First-principles data

Crystal & Symmetry & Case & Theory & Remark & Result & measured \\
\hline
NaVOBr3Cl & P1 & - & r²SCAN & doubtful & mean electron effective mass 2.15 electron masses & - \\
Ni$_{4}$CdSb & C2/m & - & GGA-PBEsol & - & lowest optical phonon at the zone centre (negative if imaginary) -63.97 cm⁻¹ & - \\
β-MgAgSb & - & - & GGA-PBEsol & - & volume 21.7 Å³ per atom & MgAgSb (I-4c2): volume = 22.27 Å³/atom (diffraction) \\
ordered Cs$_2$Te$_{0.5}$Se$_{0.5}$S$_2$ & Cm & - & GGA-PBEsol & - & lowest optical phonon at the zone centre (negative if imaginary) 32.74 cm⁻¹ & - \\
Al$_{5}$Ni & P4/mmm & - & GGA-PBEsol & - & density of states within about 0.2 eV of the Fermi level 0.404 states/eV per atom & - \\
Li3MoSe3F3 & R3 & - & optB88-vdW & - & volume 17.1 Å³ per atom & - \\
ScGaAl$_{2}$O$_{6}$ & R3m & - & r²SCAN & - & density 4.373 g/cm³; mean distance to the nearest neighbour 1.914 Å; lattice constant a 3.136 Å; lattice constant c 35.40 Å; mean distance from the Sc site to its 6 nearest neighbours 2.101 Å & - \\
NbRuO$_{4}$ & Cmmm & - & GGA-PBEsol & - & volume 11.0 Å³ per atom & - \\
Nb2W2C3 & R3m & - & PET-OMAD-S (machine-learned potential) & - & formation energy -0.31 eV per atom & - \\
YScN$_{2}$ & Pmmn & +1.5% (001) biaxial strain, out-of-plane dimension fixed & r2SCANh & - & calculated band gap 1.03 eV & - \\
Cd$_{2}$HfO$_{4}$ & C2/m & +2.25% equibiaxial strain in (001) & PET-MAD-S 1.6 (machine-learned potential) & - & lowest optical phonon at the zone centre (negative if imaginary) 56.92 cm⁻¹ & - \\
V$_{2}$Al & Cmcm & - & HSE & - & lowest optical phonon at the zone centre (negative if imaginary) -127.1 cm⁻¹ & - \\